{"formula": "hexagonal Au2Sn3", "sg": "P6_3/mmc", "xc": "LAK", "remark": "doubtful", "density of states within about 0.4 eV of the Fermi level [states/eV per atom]": 0.359}
{"formula": "monoclinic Rb2NbF2Br4", "sg": "C2/m", "case": "(110) facet, 11.9 Å thick", "xc": "r2SCAN", "remark": "doubtful: a missing or small moment may come from starting with too little spin, or none", "work function [eV]": 4.25}
{"formula": "tetragonal Ta2Se", "sg": "P4/nmm", "xc": "r2SCAN+D3(BJ)", "lattice constant a [Å]": 3.364, "lattice constant c [Å]": 9.906, "measured": "a = 3.375, c = 9.832 Å (diffraction)"}
{"formula": "Sc3Ga", "case": "(10-10)-oriented film, thickness ≈ 11 Å", "xc": "PBEsol", "density of states within about 0.2 eV of the Fermi level [states/eV per atom]": 1.528}
{"formula": "rhombohedral Cd4Zn3S4Se3", "sg": "R3m", "case": "substitutional Br impurity at the S site (Br_S) (site 3 of 4), substitution level 1/12", "xc": "HSE06", "substitution energy [eV]": 1.39}
{"formula": "MgLaPdSi2", "sg": "I-4m2", "case": "(100) surface, 6.3 Å film", "xc": "TASK", "density of states within about 0.2 eV of the Fermi level [states/eV per atom]": 0.544}
{"formula": "tetragonal Mo4AlS8", "sg": "I-4m2", "case": "(001) facet, 4.8 Å thick", "xc": "r2SCAN+D3(BJ)", "electron affinity [eV]": 4.75}
{"formula": "Y2NbVSe8", "sg": "I-4", "xc": "CAM-B3LYP", "remark": "doubtful: it includes the strain energy of another functional's geometry", "energy of mixing from YVSe4 and YNbSe4 in the I41/a structure [meV/atom]": 1.784}
{"formula": "orthorhombic Ta5GaB2", "sg": "Fmmm", "case": "substitutional N impurity at the B site (N_B), substitution level 1/8", "xc": "optB86b-vdW", "remark": "doubtful: it includes the strain energy of another functional's geometry", "substitution energy [eV]": 0.24}
{"formula": "hexagonal Mg3Hf3Zr", "sg": "P6_3/m", "case": "(0001) facet, 9.9 Å thick", "xc": "N12", "work function [eV]": 3.83}
{"formula": "Al7P4As3", "sg": "Cm", "case": "neutral Al vacancy (site 4 of 7), 42-atom cell, from the pure elements", "xc": "LDA", "remark": "doubtful: it includes the strain energy of another functional's geometry", "defect formation energy [eV]": 5.42}
{"formula": "rhombohedral In3GaO6", "sg": "R-3", "xc": "HSE06", "calculated widest gap near the Fermi level [eV]": 2.990, "calculated gap between filled and empty levels [eV]": 2.990}
{"formula": "rhombohedral RuCo3Cu", "sg": "R3m", "case": "(11-20) facet, 3.8 Å thick", "xc": "r2SCAN", "work function [eV]": 4.27}
{"formula": "hexagonal PdAu6Sn", "sg": "P-6m2", "xc": "LDA", "density of states within about 0.4 eV of the Fermi level [states/eV per atom]": 0.329}
{"formula": "Sc2In3GaN6", "sg": "C2/m", "case": "neutral In vacancy (site 2 of 2), 36-atom cell, from the pure elements", "xc": "rMS-RPBEl", "remark": "doubtful: it includes the strain energy of another functional's geometry", "defect formation energy [eV]": 3.42}
{"formula": "tetragonal NiAu2Zn3", "sg": "P4/mmm", "xc": "r2SCAN", "density of states within about 0.4 eV of the Fermi level [states/eV per atom]": 0.336}
{"formula": "triclinic Si6CGe5", "sg": "P1", "case": "neutral C antisite on the Ge site (C_Ge) (site 3 of 3), 36-atom simulation cell, with respect to the elemental phases", "xc": "PET-MAD-S 1.6 (machine-learned potential)", "defect formation energy [eV]": 1.34}
{"formula": "rhombohedral FeCuO3", "sg": "R-3", "case": "neutral Cu antisite on the Fe site (Cu_Fe), 40-atom supercell", "xc": "r2SCAN", "remark": "not the ground state", "mean outward shift of the defect site's first shell of neighbours [Å]": 0.110, "largest shift of a host atom [Å]": 0.212}
{"formula": "SrAgCu", "sg": "I-4m2", "case": "(100) surface, 8.5 Å film", "xc": "HSE06", "work function [eV]": 3.05}
{"formula": "orthorhombic BaCu2Si", "sg": "Pmmn", "xc": "r2SCAN", "density of states within about 0.2 eV of the Fermi level [states/eV per atom]": 0.336}
{"formula": "monoclinic InGa3Al8As12", "sg": "Cm", "xc": "PBEsol+D3(BJ)", "remark": "doubtful: it includes the strain energy of another functional's geometry", "energy of formation [eV/atom]": -0.33}
{"formula": "Ga4AlP4Sb", "sg": "Cm", "xc": "r2SCAN", "mean electron mass [m_e]": 0.27}
{"formula": "triclinic Cu4AlGa3Se2Te6", "sg": "P1", "xc": "N12", "remark": "doubtful: it includes the strain energy of another functional's geometry", "energy of formation [eV/atom]": -0.27}
{"formula": "Na2ThAg2Se4", "sg": "C2/m", "case": "(001) surface, 13.9 Å film", "xc": "PBEsol", "ionization energy [eV]": 3.76}